SbIr7 (Fm-3m, No. 225) by vdW-DF-cx (remark: doubtful: it includes the strain energy of another functional's geometry) → formation enthalpy 0.07 eV per atom
Ni3Ba (R-3m, No. 166) by HSE06 hybrid DFT (remark: doubtful: it includes the strain energy of another functional's geometry) → formation enthalpy 0.07 eV per atom
RuLaNa2O6 (Fm-3m, No. 225) by SCAN → formation enthalpy -1.81 eV per atom
PtCo2Fe3Mn2 (C2/m, No. 12) by DFT (PBEsol) → formation enthalpy 0.02 eV per atom
Au4S3 (I41/amd, No. 141) by HSE06 hybrid DFT (remark: doubtful: it includes the strain energy of another functional's geometry) → formation enthalpy 0.03 eV per atom
ReNaO4 (I41/amd, No. 141) by DFT (PBEsol) → formation enthalpy -1.74 eV per atom [lab value: ReNaO4 (I41/a): formation enthalpy -1042 kJ/mol (298.15 K)]
AuRbCl4 (C2/c, No. 15) by MACE-MPA-0 (machine-learned potential) → formation enthalpy -1.07 eV per atom [lab value: formation enthalpy -614 kJ/mol, or -1.06 eV/atom (isoperibol solution calorimetry)]
Ti2Cr2C3N (R-3m) by MACE-MPA-0 (machine-learned potential) → formation enthalpy -0.65 eV per atom
CaSrTeO5 (P1, No. 1) by DFT (PBEsol) → formation enthalpy -2.18 eV per atom
Nb2W2C3 (C2/m, No. 12) by DFT-LDA (remark: doubtful: it includes the strain energy of another functional's geometry) → formation enthalpy -0.31 eV per atom
AlRuLa2O6 (R-3, No. 148) by MACE-MPA-0 (machine-learned potential) → formation enthalpy -2.83 eV per atom
Mg2CaBN3 (I4/mmm, No. 139) by PET-OMAD-S (machine-learned potential) → formation enthalpy -0.94 eV per atom
TlAlPo2 (I4/mcm) by HSE06 hybrid DFT → formation enthalpy -0.40 eV per atom
In4Ga3P5As2 (R3m) by DFT (PBEsol) → formation enthalpy -0.03 eV per atom
Al2WZr2 (P4/mbm, No. 127) by PET-MAD-S 1.6 (machine-learned potential) → formation enthalpy -0.25 eV per atom
Sc4YN5 (R-3m, No. 166) by PET-OMat-S (machine-learned potential) → formation enthalpy -1.90 eV per atom
Mo3TiSi8 (Pm, No. 6) by DFT (PBEsol) → formation enthalpy -0.53 eV per atom
Al5Pt4Ta (P4/mmm, No. 123) by DFT (PBEsol) → formation enthalpy -0.80 eV per atom
B4N2PAs (Pmm2, No. 25) by r2SCAN+D3(BJ) → formation enthalpy -0.15 eV per atom
TaTiO4 (P2/c, No. 13) by r2SCAN meta-GGA → formation enthalpy -3.17 eV per atom
Zr3CdSe (Cmcm, No. 63) by r2SCAN+D3(BJ)-ATM → formation enthalpy -0.58 eV per atom
AsTe2 (R-3m, No. 166) by rVV10 → formation enthalpy 0.09 eV per atom
SnPb5S6 (C2/m, No. 12) by r2SCAN meta-GGA → formation enthalpy -0.63 eV per atom
Pb7S5Se2 (R-3m) by r2SCAN meta-GGA → formation enthalpy -0.68 eV per atom
In4CdSb4Se (R3m, No. 160) by DFT-LDA (remark: doubtful: it includes the strain energy of another functional's geometry) → formation enthalpy -0.15 eV per atom
ZrSrTeO6 (P312, No. 149) by SevenNet-l3i5 (machine-learned potential) → formation enthalpy -2.32 eV per atom
Rb2GeBr3Cl2I (P1, No. 1) by DFT (PBEsol) → formation enthalpy -1.28 eV per atom
PuIn3 (P4/mmm) by SevenNet-0 (machine-learned potential) (remark: not the ground state) → formation enthalpy -0.25 eV per atom
Al8N3As4Sb (P3m1, No. 156) by r2SCAN meta-GGA → formation enthalpy -0.48 eV per atom
PbGeAs2 (I-42d, No. 122) by r2SCAN meta-GGA → formation enthalpy 0.05 eV per atom
Be4Cd2Se3Te3 (P3m1, No. 156) by PET-OMat-S (machine-learned potential) → formation enthalpy -0.45 eV per atom
AlSc3In2N6 (Pm, No. 6) by MACE-MPA-0+D3(BJ) (machine-learned potential) → formation enthalpy -1.18 eV per atom